Simulation summary

RuTaAl₂ (I4/mmm, #139) | PBEsol | resistivity times mean free path, ρλ (mean over directions) 7.088 10⁻¹⁶ Ω m² | resistivity times mean free path, ρλ (in the basal plane) 7.316 10⁻¹⁶ Ω m² | resistivity times mean free path, ρλ (along c) 6.670 10⁻¹⁶ Ω m² | Poisson's ratio (Hill average) 0.368 | longitudinal speed of sound in a polycrystal 5.232 km/s | transverse speed of sound in a polycrystal 2.393 km/s
Li₂MgTl (Fm3̄m, #225) | r2SCAN | volume 18.6 Å³ per atom [experimental value: volume 19.68 Å³/atom (diffraction)]
ScGaN₂ (R3̄m, #166) | PBEsol on HSE06 bands+SOC (remark: doubtful) | hole mobility at 300 K (in the basal plane) 52.99 cm²/(V s) | hole mobility at 300 K (along c) 240.5 cm²/(V s) | hole mobility at 300 K (in the strained plane, on average) 52.99 cm²/(V s) | hole mobility at 300 K (normal to the strained plane) 240.5 cm²/(V s)
TlBiS₂ (R3̄m, #166) | PET-OMAD-S (machine-learned potential) | volume 26.1 Å³ per atom [experimental value: volume 26.59 Å³/atom (295 K, diffraction)]
HfTiN2 (P-6m2) | PBE | volume 10.8 Å³ per atom
Sr3PbSe4 (Pm-3m) | PBEsol | mean electron mass 0.16 electron masses
chalcopyrite AgInTe₂ | PBEsol | lattice constant a 6.431 Å | lattice constant c 12.77 Å | density 6.011 g/cm³ | mean distance to the nearest neighbour 2.762 Å | mean distance from In to its 4 nearest neighbours 2.811 Å [experimental value: a = 6.42, c = 12.59 Å (chalcopyrite, 298 K), density 6.12 g/cm³ (chalcopyrite, X-ray)]
Zr₂NbCN₂ (I4mm, #107) | SevenNet-l3i5 (machine-learned potential) | bulk modulus 256 GPa
CsRbH₂ (P4/mmm, #123) | r2SCAN | volume 29.8 Å³ per atom
NbRuRhAl (P4mm, #99) | PET-OMat-S (machine-learned potential) | elastic constant C44 89.91 GPa | Poisson's ratio (Hill average) 0.343 | longitudinal speed of sound in a polycrystal 5.781 km/s | transverse speed of sound in a polycrystal 2.829 km/s | elastic Debye temperature 384.6 K
B3 AlP | GW (G0W0@PBEsol) | theoretical band gap 2.37 eV [experimental value: band gap 2.45 eV (300 K)]
CdHgS₂ (P3m1, #156), pressurized to 2 GPa | PBEsol | lowest optical phonon at the zone centre (negative if imaginary) 26.47 cm⁻¹
CdO (Fm-3m) | r2SCAN | lattice constant a 4.724 Å | density 8.088 g/cm³ | mean distance to the nearest neighbour 2.362 Å [experimental value: a = 4.698 Å (cubic), density 8.1 g/cm³ (298 K)]
BeZnS2 (P-4m2) | GLLB-SC | mean electron mass 0.44 electron masses
CaSn₂Ge₂ (P3̄m1, #164) | PBEsol | resistivity times mean free path, ρλ (along c) 35.53 10⁻¹⁶ Ω m²
β-Li₃Sb, shear strain of +1.8% between the [001] and [110] directions | r2SCAN | mean distance to the nearest neighbour 2.803 Å | shortest distance from Sb to its first shell of neighbours 2.802 Å | longest distance from Sb to its first shell of neighbours 2.856 Å
tetragonal PbTiO3 (P4mm), -3% biaxial strain in the (001) plane | PBEsol on HSE06 bands+SOC | hole mobility at 300 K (mean over directions) 65.34 cm²/(V s) | hole mobility at 300 K (in the strained plane, on average) 79.64 cm²/(V s) | hole mobility at 300 K (normal to the strained plane) 36.72 cm²/(V s)
LiZnN (F-43m), at 10 GPa | GW (G0W0@PBEsol) | theoretical smallest direct gap 1.977 eV [experimental value: LiZnN (F-43m) at ambient pressure: band gap 1.91 eV (at an unstated temperature)]
TaSiC₂ (P4̄m2, #115) | LDA (remark: doubtful: it includes the strain energy of another functional's geometry) | energy of formation 0.20 eV per atom
rock-salt SnSe | PET-OMAD-S (machine-learned potential) | volume 26.3 Å³ per atom [experimental value: volume 27.27 Å³/atom (diffraction)]
Na₂Te (Fm3̄m, #225), pressurized to 4 GPa | AM05 (remark: doubtful) | hole mass (harmonic mean over directions) 0.626 m_e
Cu₃SbTe₄ (P4̄3m, #215) | PBEsol | density 7.157 g/cm³ | mean distance to the nearest neighbour 2.693 Å | lattice constant a 5.758 Å | mean distance from the Sb site to its 10 nearest neighbours 2.896 Å
alpha-Mg, pressurized to 6 GPa | PBEsol | lattice constant a 3.058 Å | lattice constant c 4.900 Å | density 2.034 g/cm³ | mean distance to the nearest neighbour 3.020 Å | shortest distance from Mg to its first shell of neighbours 3.020 Å | longest distance from Mg to its first shell of neighbours 3.058 Å [experimental value: Mg (P63/mmc) at ambient pressure: density 1.74 g/cm³ (cast); Mg (hcp, P63/mmc) at ambient pressure: a = 3.202, c = 5.208 Å (powder, 300 K, energy-dispersive synchrotron XRD)]
TaMo (Pm-3m) | PET-OMAD-S (machine-learned potential) (remark: without LO-TO splitting) | top optical phonon 226 cm⁻¹
β-PbO₂ | MACE-MPA-0 (machine-learned potential) | volume 14.9 Å³ per atom [experimental value: volume 13.88 Å³/atom (diffraction)]
B₄As₃N (P4̄3m, #215) | PBEsol | shear modulus (Hill average) 148.2 GPa | Young's modulus (Hill average) 344.2 GPa | highest zone-centre vibration of the computed cell 808.7 cm⁻¹ | energy of mixing from BN and BAs in the F-43m structure 446.6 meV/atom | Poisson's ratio (Hill average) 0.161 | Vickers hardness (empirical estimate) 22.38 GPa
ZrHfC₂ (P6̄m2, #187) | AM05 | theoretical band gap 0.00 eV
Ga₂AlN₃ (I4̄m2, #119) | PBEsol | density 5.215 g/cm³ | mean distance to the nearest neighbour 1.921 Å | lattice constant a 3.155 Å | lattice constant c 13.34 Å | mean distance from the N site to its 4 nearest neighbours 1.930 Å
zinc-blende BeSe, pressurized to 10 GPa | PBEsol | volume 15.2 Å³ per atom
Zr (Fm-3m) | optB88-vdW | elastic constant C44 46.06 GPa | Drude plasma energy (mean over directions) 6.720 eV | resistivity times mean free path, ρλ (mean over directions) 5.772 10⁻¹⁶ Ω m² | Poisson's ratio (Hill average) 0.348 | longitudinal speed of sound in a polycrystal 4.526 km/s | transverse speed of sound in a polycrystal 2.186 km/s [experimental value: Zr (P63/mmc): Poisson's ratio 0.33 (298 K, crystal bar), transverse speed of sound 2.3 km/s; Zr (hexagonal, P63/mmc): longitudinal speed of sound 4650 m/s, or 4.65 km/s (298 K)]
MoSi2-type Hf₂Cu | LDA | density of states within about 0.2 eV of the Fermi level 0.490 states/eV per atom | mean Fermi velocity 4.447 10⁵ m/s
TaW (P4/nmm), 2 + 2 superlattice | SevenNet-0 (machine-learned potential) | volume 17.1 Å³ per atom